Within DFT (PBEsol), a (10-10) film of La₆GaSn₂ (thickness ≈ 7 Å, indices referred to the ordered cell, Sc substituted for the outermost La) is found to have a computed band gap of 0.0 eV. The (100) surface of BaInAlTe4 [P4/nbm] (12.8 Å film) was studied in DFT (PBEsol), where its computed band gap equals 1.2 eV. Within HSE06 hybrid DFT, a Sr₃Zn₃Ga(110) slab [#2] (8.4 Å thin film) is found to have a computed band gap of 0.0 eV. a Fe₃Ni₂(100) slab [#53] (6.0 Å thin film) was studied in r2SCAN meta-GGA, where its computed band gap equals 0.0 eV. a Ni₂In₃(112̄0) slab [#164] (6.5 Å thin film) was studied in HISS, where its computed band gap equals 0.0 eV. Cs₃KNa₄Se₂Te₂ [#107] was studied in HSE06 hybrid DFT, where its computed band gap equals 2.9 eV. a CrRu₂Zn(110) slab [#123] (8.1 Å thin film) was studied in HSE06 hybrid DFT, where its computed band gap equals 0.0 eV. Within HSE12, a (001) film of CaPd₂Sn (thickness ≈ 11 Å, indices referred to the ordered cell, Cd substituted for the outermost Ca) is found to have a computed band gap of 0.0 eV. The (100) surface of Zr2Rh2Ag [P4/mbm] (3.7 Å film) was studied in r2SCAN meta-GGA, where its computed band gap equals 0.0 eV. A sheet of InAlTe3 [R3m] (1 layer) was studied in HSE06+D3(BJ), where its computed band gap equals 0.0 eV. Within r²SCAN+rVV10+SOC, InSn₂ [#139] is found to have a computed band gap of 0.0 eV. Mo₅Pt₄ [#139] was studied in HSE06 hybrid DFT, where its computed band gap equals 0.0 eV. BaScAuTe₃ [#11] was studied in mBEEF, where its computed band gap equals 0.5 eV. Within r²SCAN+SOC, an IrB₃(112̄0) slab [#194] (5.8 Å thin film) is found to have a computed band gap of 0.0 eV. alpha-AgGaO₂ [#166] was studied in WC, where its computed band gap equals 0.6 eV. Measurements on it find a band gap of 2.5 eV (3-layer polytype, powder, diffuse reflectance). a Ti₃MoSi₄(110) slab [#36] (11.7 Å thin film) was studied in HISS+SOC, where its computed band gap equals 0.0 eV. Within HSE06 hybrid DFT, a Pd₂Cu₃Ga₈(010) slab [#65] (18.4 Å thin film) is found to have a computed band gap of 0.0 eV. Within HSEsol, RuRhPtAl₃ [#38] is found to have a computed band gap of 0.0 eV. a BaAg₅Ga₂(010) slab [#71] (11.3 Å thin film) was studied in HSE06 hybrid DFT, where its computed band gap equals 0.0 eV. Within HSE06 hybrid DFT, Li₂GeS₃ [#44] is found to have a computed band gap of 2.3 eV. Zr₄CN₂O [#65] was studied in HSE06 hybrid DFT, where its computed band gap equals 0.0 eV. Within r2SCAN meta-GGA, MgFe₂ [#194] is found to have a computed band gap of 0.0 eV. a CaY₂Te₃(112̄0) slab [#164] (10.9 Å thin film) was studied in HSE06 hybrid DFT, where its computed band gap equals 0.0 eV. Within HSE06 hybrid DFT, a (001) film of ScSe₂ (t ≈ 10 Å, outermost Se atoms replaced with Te) is found to have a computed band gap of 1.1 eV. Nb₄CrSi₃ [#140] was studied in HISS, where its computed band gap equals 0.0 eV. Within N12, an InAl₂P₃(010) slab [#9] (11.9 Å thin film) is found to have a computed band gap of 1.5 eV. Within HSE06 hybrid DFT, the (11-20) surface of La2Zr3Zn2 [R3m] (7.6 Å film) is found to have a computed band gap of 0.0 eV. Within HSE06+D3(BJ), Bi₂Te₃ [#8] is found to have a computed band gap of 0.7 eV. When Bi2Te3 (tetradymite-type, R-3m) is measured, the band gap is 0.13 eV (300 K). Within HSEsol, Ni3Sn2Sb [Cmcm] is found to have a computed band gap of 0.0 eV. a GaAl₃BAs₅(112̄0) slab [#160] (7.8 Å thin film) was studied in HSEsol, where its computed band gap equals 1.5 eV. Within DFT (PBEsol), a (10-10) film of Sr₂CaAg₆ (film thickness ca. 7 Å, Miller–Bravais indices {11-20} in the hexagonal parent, Au substitution at the outermost Ag positions) is found to have a computed band gap of 0.0 eV. Within r²SCANh, In3BP4 [Pmm2] is found to have a computed band gap of 1.2 eV.